DFT results

We ran DFT (PBE) on HfSnS$_4$ (Imma) (-0.75% biaxial strain in the (010) plane) (remark: doubtful: the gap is so narrow that the bands may be inverted) and found that its hole mass (harmonic mean over directions) is 0.310 m_e. When CoAuC$_2$Se$_2$ (Pc) (-1% biaxial strain in the (001) plane) is calculated with PET-OMat-S (machine-learned potential), the volume is 13.4 Å³ per atom. When ordered Sc$_{0.6}$Al$_{0.4}$N (C2/m) is calculated with DFT (PBEsol), the volume is 10.1 Å³ per atom. We ran DFT (PBE) on β-NaS (P63/mmc) (+1.5% biaxial strain in the (11-20) plane) (remark: doubtful) and found that its hole mass (harmonic mean over directions) is 0.950 m_e. When CaGeCl$_4$ (P4/nmm) is calculated with HSE06 hybrid DFT, the calculated band gap is 4.09 eV. When beta-tin elemental silicon is calculated with PET-MAD-S 1.6 (machine-learned potential), the energy relative to the Cmcm structure is 311.9 meV/atom. When Sr2InVS6 (Pmm2) is calculated with DFT (PBE) (remark: doubtful: it includes the strain energy of another functional's geometry), the energy of formation is -1.16 eV per atom. When RbCd$_3$CoF$_9$ (Cc) is calculated with PBE+U, the net moment is 0.21 μB per atom. Measurements on CdI2 (P63mc) find a smallest direct gap of 3.8 eV (at an unstated temperature, by optical reflectivity, on a single crystal). We ran PBE+D3 on 6H-CdI2 (P-3m1) and found that its calculated smallest direct gap is 2.303 eV. We ran DFT (PBE) on CsAuSe (Cmcm) (+3.6% uniaxial strain along [100]) and found that its energy relative to the unstrained cell is 3.810 meV/atom and its uniaxial stress, positive in tension is 0.823 GPa. Experiment gives GeO2 (P3221) a band gap of 6.6 eV (hexagonal, quartz type). We ran revPBE+D3(BJ) on α-quartz germanium oxide (P3$_2$21) and found that its calculated band gap is 3.62 eV. When Al$_3$SbAs$_2$ (P3m1) (on the lattice of Ga3SbAs2) is calculated with DFT (PBE), the hole mass (harmonic mean over directions) is 0.211 m_e.